First-principles data

| Compound | Symmetry | System | lab value | Functional | Remark | Result |
|---|---|---|---|---|---|---|
| WPt3 | Pmmn | (001) surface, 9.7 Å film | - | HSE06 | - | theoretical band gap 0.00 eV |
| hafnium titanium vanadium silicide (HfTiV8Si6) | C2 | neutral hafnium antisite on the vanadium site, 32-atom simulation cell | - | r²SCAN | - | density of states within about 0.4 eV of the Fermi level 0.713 states/eV per atom |
| Ti3NbGe5Si3 | P2 | - | - | r²SCAN | - | lattice constant a 4.933 Å; lattice constant b 8.490 Å; lattice constant c 5.008 Å |
| Mn-Co-Al compound MnCo4Al5 | P4/mmm | - | - | HISS | - | magnetic moment 0.42 μB per atom |
| Na-Li-Mg compound Na9Li6Mg | Pm-3m | two solute atoms far from each other | - | HSEsol | - | density of states within about 0.4 eV of the Fermi level 0.436 states/eV per atom |
| Y6IrRhO14 | C2 | - | - | r²SCAN | doubtful: it includes the strain energy of another functional's geometry | formation energy -2.94 eV per atom |
| Ca-Mg-Ag compound CaMg5Ag2 | Immm | (100) facet, 9.0 Å thin film | - | r2SCAN+SOC | - | density of states within about 0.2 eV of the Fermi level 0.605 states/eV per atom |
| Al8C3N4 | R-3m | - | - | r2SCAN+SOC | - | density of states within about 0.4 eV of the Fermi level 0.083 states/eV per atom |
| TiZrSi2O8 | I-4 | - | - | rigid-ion Morse (force field) | - | volume 10.0 Å³ per atom |
| wurtzite-stannite CdCu2SiS4 | - | substitutional hafnium impurity at the copper site, 1/8 substitution | - | r2SCAN+rVV10 | - | net spin moment of the cell 1 μB; largest spin moment on one atom 0.387 μB |
| Gd-Au-Sn compound GdAuSn | P6_3mc | (10-10) facet, 4.0 Å thin film | - | HSE06 | - | work function 4.38 eV |
| NiGa4Al | I4/mcm | Zn substituting for Ga, 1 in 16 | - | TM | doubtful: it includes the strain energy of another functional's geometry | substitution energy 0.33 eV |
| MgNi2Sb | Fm-3m | - | - | GGA-PBEsol | - | theoretical band gap 0.00 eV |
| Lu-Ag compound LuAg4 | I4/m | (101) facet, 10.5 Å thin film | - | vdW-DF | doubtful | density of states within about 0.2 eV of the Fermi level 0.467 states/eV per atom |
| Mg-Sc-Ni compound Mg2Sc2Ni | Fmmm | - | - | GGA-PBEsol | - | theoretical band gap 0.00 eV |
| VCr2 | I4/mmm | (001) surface, 12.9 Å film | - | LDA | - | theoretical band gap 0.00 eV |
| calcium yttrium sulfide (CaYS2) | P4/mmm | - | - | LDA | doubtful: it includes the strain energy of another functional's geometry | formation energy -2.30 eV per atom |
| Y-Pd-Cu-Al compound Y2PdCuAl4 | Amm2 | (010) facet, 4.2 Å thin film | - | HSE06 | - | density of states within about 0.2 eV of the Fermi level 0.442 states/eV per atom |
| InSn | P-6m2 | (11-20) surface, 19.4 Å film | - | HSE12 | doubtful: the cells may differ in a second way, such as a distortion that only some of them made, so their differences needn't come from the stated change | work function 3.99 eV |
| 3R-tungsten(IV) sulfide | R3m | two-dimensional crystal, number of layers: 2 | WS2 (R3m): optical gap 1.95 eV (film, 1 layer, 295 K, micro-photoluminescence peak) | HSE06+D3(BJ) | - | theoretical band gap 1.90 eV |
| Rh-Pt compound Rh3Pt5 | I4/mmm | substitutional silver impurity at the platinum site (next to 6 Pt and 6 Rh), 1/20 substitution | - | HISS | - | density of states within about 0.4 eV of the Fermi level 1.016 states/eV per atom |
| WSSe | Pnnm | sheet, 1 layer | - | mTASK | - | electron affinity 3.38 eV |
| cadmium tin lead phosphide (Cd2SnPbP4) | I-4 | - | - | LAK | - | formation energy -0.11 eV per atom |
| Ta3N5 | Cmcm | Sn substituting for Ta (site 2 of 2), 1 in 18 | - | vdW-DF2 | doubtful: it includes the strain energy of another functional's geometry | substitution energy 6.16 eV |
| niobium nickel silicide (NbNiSi) | P4/nmm | substitutional gallium impurity at the silicon site, 1/8 substitution | - | HSE06 | - | density of states within about 0.4 eV of the Fermi level 0.563 states/eV per atom |
| 1T-titanium disulphide | - | - | - | LDA | - | density of states within about 0.2 eV of the Fermi level 0.180 states/eV per atom; mean Fermi velocity 2.866 10⁵ m/s |
| V-Mo compound VMo | Pm-3m | - | - | r²SCAN | - | density of states within about 0.4 eV of the Fermi level 0.827 states/eV per atom |
| Cu2ZnSnSe4 (copper zinc tin selenide) | I-42m | substitutional palladium impurity at the tin site, 1/4 substitution | - | r²SCAN | - | substitution energy 1.37 eV |
| gallium aluminum phosphide (Ga2AlP3) | P-4m2 | neutral gallium vacancy defect (site 2 of 3), 48-atom simulation cell | - | r²SCAN | doubtful | net spin moment of the cell 0.185 μB; largest spin moment on one atom 0.027 μB |
| magnesium tin cobalt fluoride (MgSnCoF6) | P312 | (11-20) facet, 8.0 Å thin film | - | GGA-PBEsol | - | largest spin moment on one atom 2.596 μB |
| tantalum vanadium molybdenum oxide (TaV2MoO6) | P1 | - | - | vdW-DF-C09 | doubtful | largest spin moment on one atom 1.981 μB |
| Mn-Pd-Ag compound MnPd9Ag2 | P4/mmm | substitutional cobalt impurity at the palladium site (site 1 of 4), 1/18 substitution | - | PET-OMat-S (machine-learned potential) | - | substitution energy 0.43 eV |